With r2SCAN meta-GGA, we obtain for orthorhombic Y2ZnAl3 (Fmmm, no. 69) a shear modulus of 62 GPa and a Young's modulus of 146 GPa.
With r2SCAN meta-GGA, we obtain for orthorhombic Ca5Pd24Ag2Tl (Cmmm, no. 65) a formation energy of -0.3 eV per atom.
Calculations on monoclinic Zr19C16As4 (C2/m, no. 12) with r2SCAN meta-GGA yield a shear modulus of 132 GPa and a Young's modulus of 323 GPa.
Calculations on Rh6GeAs3 (P-6m2) with r2SCAN meta-GGA yield a net magnetic moment of 0.0 μB per atom.
Calculations on triclinic GdY6ScSi8O28 (P1, no. 1) with HSE06 hybrid DFT yield a theoretical least direct gap of 6.78 eV.
Calculations on orthorhombic Ga2GeO5 (Pnnm, no. 58) with HSE06 with spin-orbit coupling where it matters, over all directions yield a mean electron effective mass of 0.33 electron masses.
With r2SCAN meta-GGA, we obtain for the (111) surface of NiCuBi (Fm-3m) (remark: on the first side of (111), nearest to Ni) a barrier to splitting gaseous H2 in r2SCAN of 0.06 eV.
With r2SCAN+U, we obtain for monoclinic nickel(II) metavanadate (C2/c, no. 15) a swelling on filling with Li of -2.0 %, a mean voltage on filling with Li of 2.83 V, an energy above rivals once filled with Li of 54 meV per atom, a Li atoms taken up per formula unit of 1 and a mean binding energy of Li in the voids of 2.83 eV.
Calculations on AlSiAsO6 (P42nm) with r2SCAN meta-GGA yield a density of 4.90 g/cm³ and a cohesive energy of 5.53 eV/atom.
Calculations on tetragonal Ag4BeAl2Si3O12 (P-42c, no. 112) with G₀W₀@r2SCAN, before the exciton yield a theoretical band gap by G0W0, before the exciton of 4.93 eV.
Calculations on the triclinic Cs3InO3(10-1) surface (P-1, no. 2) with the study of a molecule's splitting in DFT (r2SCAN, on a path from the gas that only a learned potential relaxed) (remark: on (10−1)) yield a barrier to splitting gaseous H2 in r2SCAN of 0 eV.
Calculations on orthorhombic iron monoboride (Cmcm, no. 63) with r2SCAN meta-GGA yield a volume of 8 Å³ per atom. In experiments on FeB (Pnma), the volume is 8.23 Å³/atom (300 K, diffraction).
With r2SCAN+U, we obtain for Ti2W3O13 (C2221) a theoretical band gap of 1.0 eV.
With r2SCAN, against HSE06's band edges, we obtain for a Be substitutional on Al in orthorhombic ZnAlPS (Pca21, no. 29) a defect's donor level, below the conduction-band bottom of 3.08 eV, a defect's acceptor level, above the valence-band top of 0.34 eV and a defect's deepest level, from the nearer band edge of 0.34 eV.
Calculations on orthorhombic Cs2Te2 (Pbam, no. 55) with r2SCAN+rVV10 yield a density of 4.94 g/cm³ and a cohesive energy of 2.74 eV/atom.
Calculations on trigonal Pd25Ge9 (P-3, no. 147) with r2SCAN meta-GGA yield a volume of 15 Å³ per atom.
With r2SCAN meta-GGA, we obtain for the trigonal Ta8Pt2C7(0001) surface (P-3m1, no. 164) a work function of 4.4 eV.
With r2SCAN meta-GGA, we obtain for Na3TmSi2O7 (P63) a density of 3.92 g/cm³ and an energy above competing phases of 8 meV/atom.
Calculations on tetragonal LaCeO2 (P-4m2, no. 115) with r2SCAN meta-GGA yield a formation energy of -2.9 eV per atom.
With r2SCAN+U, we obtain for rhombohedral LaBi7Fe6(BO3)14 (R-3, no. 148) a density of 5.88 g/cm³.
With r2SCAN+U, we obtain for CuNi9O10 (P-1) a density of 6.80 g/cm³ and an energy above competing phases of 26 meV/atom.
Calculations on monoclinic Ba8Bi2O11 (Cm, no. 8) with r2SCAN meta-GGA yield a volume of 20 Å³ per atom.
Calculations on tetragonal Ba2CuTeO6 (I4/mmm, no. 139) with r2SCAN+U yield a formation energy of -2.1 eV per atom.
Calculations on the triclinic Bi3B4Br5(111) surface (P1, no. 1) with r2SCAN+rVV10 yield a surface energy of 0.2 J/m².